Q: What does HSE06+D3 give for C13H10N4Te5 [C2] (+1.5% biaxial strain in the (010) plane, other dimensions held)?
A: The theoretical minimum direct band gap is 2.076 eV.

Q: What does HSE06 hybrid DFT give for tetragonal Ga2SiSe [I-42d]?
A: The theoretical minimum direct band gap is 1.880 eV and the median photon energy of the optical transitions is 4.590 eV.

Q: What does HSE12s give for trigonal Zr2SnS3Se3 [P3m1]?
A: The theoretical minimum direct band gap is 1.763 eV.

Q: What does rev-vdW-DF2 give for tetragonal HfZrO4 [P-4m2] (-1.2% (001) biaxial strain)?
A: The theoretical minimum direct band gap is 4.492 eV.

Q: What does HSE06 hybrid DFT give for rhombohedral Sc2Al3BN6 [R3] (biaxially strained by +3% in the (0001) plane, cell otherwise fixed)?
A: The theoretical minimum direct band gap is 4.514 eV and the hole effective mass (harmonic mean over directions) is 1.291 m_e.

Task: estimate the SCAN0 result for monoclinic Hf2TiSiO8 [P2/m] (at 9 GPa).
Answer: theoretical minimum direct band gap 5.037 eV

Q: What does HSE06 hybrid DFT give for hexagonal ZnS (-1.5% (11-20) biaxial strain)?
A: The theoretical minimum direct band gap is 3.465 eV.
In the lab, unstrained ZnS (2H, P63mc) shows a band gap of 3.91 eV (2 K, gap at Gamma).

Q: What does HSE06 hybrid DFT give for orthorhombic TlPbBr3 [Pnma]?
A: The theoretical minimum direct band gap is 3.589 eV.

Q: What does DSH give for Sr2AlGaSn2H2 [P3m1]?
A: The theoretical minimum direct band gap is 1.323 eV.

Task: estimate the DD-r2SCANH result for orthorhombic Y3GaO6 [Cmc2_1].
Answer: theoretical minimum direct band gap 6.605 eV
When it is measured, the band gap is 5.49 eV (powder, UV-visible absorption).

Q: What does DD-RSH-CAM give for orthorhombic HgBrI [Cmc2_1] (at 2 GPa)?
A: The theoretical minimum direct band gap is 3.312 eV and the median photon energy of the optical transitions is 7.095 eV.
In the lab, HgBrI (alloy, Cmc21) at ambient pressure shows a band gap of 2.7 eV (approximate absorption edge from UV-vis diffuse reflectance).

Q: What does TPSSh give for hexagonal CuCNO [P6_3mc]?
A: The theoretical minimum direct band gap is 2.552 eV and the median photon energy of the optical transitions is 8.098 eV.

Task: estimate the r2SCAN+rVV10 result for CdHgS2 [P21/m].
Answer: theoretical minimum direct band gap 0.912 eV

Task: estimate the PBE0 result for Y2ScAlO6 [R-3] (-1.6% uniaxial strain along [0001]).
Answer: theoretical minimum direct band gap 6.779 eV

Q: What does r2SCAN+D3(BJ) give for monoclinic KCl2 [C2/m]?
A: The theoretical minimum direct band gap is 3.005 eV.

Q: What does r2SCAN+D3(BJ) give for AsCl5 [C2/m] (at 1 GPa)?
A: The theoretical minimum direct band gap is 1.611 eV.